First-principles data

With HSE06, we obtain for a strontium dopant on a sodium site (SrNa) in double perovskite NaMgLaWO6 in C2/m (1-in-4 replacement) a computed maximum gap around the Fermi energy of 4.102 eV, a computed gap between the highest occupied and lowest unoccupied levels of 0.000 eV, a total magnetic moment per cell of 1 μ_B and a largest on-site spin moment of 0.206 μ_B. Calculations on a nitrogen dopant on a carbon site (NC) (site 1 of 4) in monoclinic ordered Sn0.125Si0.875C in C2 (1-in-24 replacement) with r²SCAN+D3(BJ)-ATM (remark: doubtful: the cell isn't fully relaxed) yield a computed maximum gap around the Fermi energy of 1.774 eV and a computed gap between the highest occupied and lowest unoccupied levels of 0.000 eV. Calculations on a sulfur dopant on a bismuth site (SBi) in anti-Ruddlesden–Popper Ca4Bi2O (1-in-10 replacement) with PBEsol yield a computed maximum gap around the Fermi energy of 0.920 eV and a computed gap between the highest occupied and lowest unoccupied levels of 0.000 eV. With DD-RSH-CAM, we obtain for a tungsten dopant on a tantalum site (WTa) in monoclinic barium metatantalate (BaTa2O6) in C2/m (1-in-12 replacement) (remark: doubtful) a computed maximum gap around the Fermi energy of 3.888 eV. In experiments on undoped BaTa2O6 (orthorhombic), the band gap is 4.1 eV. Calculations on SrAg2S2 in I41/amd with HSE06 yield a computed maximum gap around the Fermi energy of 3.031 eV and a computed gap between the highest occupied and lowest unoccupied levels of 3.031 eV. Calculations on Ru substituting for Mg in ilmenite-type MgGeO3 in R-3 (1 in 8) with HSE06 yield a computed maximum gap around the Fermi energy of 2.977 eV and a computed gap between the highest occupied and lowest unoccupied levels of 2.977 eV. Experiment gives undoped MgGeO3 (Pbca) an optical gap of 5.68 eV (polycrystal, 295 K, diffuse reflectance). With PBEsol0, we obtain for a selenium dopant on a tellurium site (SeTe) in orthorhombic Sc2MnTeO8 in Cmmm (1-in-4 replacement) a computed maximum gap around the Fermi energy of 3.025 eV, a computed gap between the highest occupied and lowest unoccupied levels of 3.025 eV, a total magnetic moment per cell of 12 μ_B and a largest on-site spin moment of 2.739 μ_B. With DD-RSH-CAM, we obtain for orthorhombic CdZnGeO4 in Cmcm a computed maximum gap around the Fermi energy of 4.687 eV and a computed gap between the highest occupied and lowest unoccupied levels of 4.687 eV. With PBEsol, we obtain for tetragonal titanium platinum nickel germanide (Ti4Pt3NiGe4) in P-4m2 a computed maximum gap around the Fermi energy of 0.715 eV and a computed gap between the highest occupied and lowest unoccupied levels of 0.715 eV. With HSE06, we obtain for a silicon dopant on an oxygen site (SiO) (5-fold site) in gamma-Ba4Ta2O9 in P6_3/m (1-in-18 replacement) a computed maximum gap around the Fermi energy of 2.408 eV and a computed gap between the highest occupied and lowest unoccupied levels of 1.517 eV. With PBEsol, we obtain for rhombohedral potassium sodium lead bromide (KNaPb2Br6) in R3 a computed maximum gap around the Fermi energy of 2.610 eV and a computed gap between the highest occupied and lowest unoccupied levels of 2.610 eV. Calculations on a neutral missing rubidium atom (VRb) in cubic rubidium hexabromotitanate(IV) (Rb2TiBr6) in Fm-3m (36-atom simulation cell) with DD-RSH-CAM (remark: doubtful: the k-mesh, or the interpolation on it, may be too coarse) yield a computed maximum gap around the Fermi energy of 2.835 eV. Calculations on a lanthanum dopant on an yttrium site (LaY) in double perovskite Ba2YSbO6 (1-in-4 replacement) with GAM yield a computed maximum gap around the Fermi energy of 4.008 eV and a computed gap between the highest occupied and lowest unoccupied levels of 4.008 eV. Calculations on I substituting for Se (6-fold site) in Ca6ZrSe8 in I4/mmm (1 in 16) with HSE06 yield a computed maximum gap around the Fermi energy of 2.549 eV and a computed gap between the highest occupied and lowest unoccupied levels of 0.000 eV. With DD-RSH-CAM, we obtain for a rhenium dopant on an indium site (ReIn) in zinc-blende indium phosphide in F-43m (1-in-16 replacement) a computed maximum gap around the Fermi energy of 0.959 eV and a computed gap between the highest occupied and lowest unoccupied levels of 0.959 eV. When undoped InP (sphalerite, F-43m) is measured, the band gap is 1.35 eV (at Γ). Calculations on a phosphorus dopant on a sulfur site (PS) (site 1 of 2) in monoclinic In3Ga3S2Te4 in Cm (1-in-6 replacement) with HSE06+D3(BJ) yield a computed maximum gap around the Fermi energy of 1.002 eV and a computed gap between the highest occupied and lowest unoccupied levels of 0.000 eV. With OFR2, we obtain for a neutral native hafnium interstitial (Hf_{i}) in trigonal hafnium platinum oxide (HfPt2O6) in P-31m (27-atom simulation cell) a computed maximum gap around the Fermi energy of 0.309 eV and a computed gap between the highest occupied and lowest unoccupied levels of 0.153 eV. Calculations on S substituting for O in La2O3 in R-3c (1 in 18) with MN15 yield a computed maximum gap around the Fermi energy of 5.891 eV and a computed gap between the highest occupied and lowest unoccupied levels of 5.891 eV. Experimentally, undoped La2O3 (P-3m1) has a band gap of 6.0 eV (approximate). Calculations on an iodine dopant on a tellurium site (ITe) in cubic Na3TeF in Pm-3m (1-in-8 replacement) with PBEsol yield a computed maximum gap around the Fermi energy of 1.962 eV and a computed gap between the highest occupied and lowest unoccupied levels of 0.000 eV. Calculations on a neutral missing magnesium atom (VMg) in monoclinic rubidium magnesium gold telluride (RbMgAuTe2) in C2/m (30-atom simulation cell) with HSE06 (remark: doubtful) yield a computed maximum gap around the Fermi energy of 1.548 eV. With HLE16, we obtain for a neutral missing tellurium atom (VTe) (next to 3 Cd and 1 Hg) in monoclinic Cd3HgSe2Te2 in Pm (32-atom simulation cell) a computed maximum gap around the Fermi energy of 1.395 eV and a computed gap between the highest occupied and lowest unoccupied levels of 1.395 eV. With r2SCAN, we obtain for an arsenic dopant on a polonium site (AsPo) in rock-salt strontium polonide (1-in-16 replacement) a computed maximum gap around the Fermi energy of 1.901 eV and a computed gap between the highest occupied and lowest unoccupied levels of 0.000 eV. With DD-RSH-CAM, we obtain for H substituting for O in Mg2GeO4 in Fd-3m (1 in 32) (remark: doubtful) a computed maximum gap around the Fermi energy of 3.506 eV. When Mg2GeO4 (spinel, Fd-3m) is measured, the optical gap is 5.1 eV (film, spectroscopic ellipsometry). With HSE06, we obtain for a sulfur dopant on an oxygen site (SO) (site 2 of 5) in monoclinic lutetium oxide (1-in-18 replacement) a computed maximum gap around the Fermi energy of 4.814 eV and a computed gap between the highest occupied and lowest unoccupied levels of 4.814 eV. In the lab, undoped Lu2O3 (cubic, Ia-3) shows a band gap of 5.8 eV.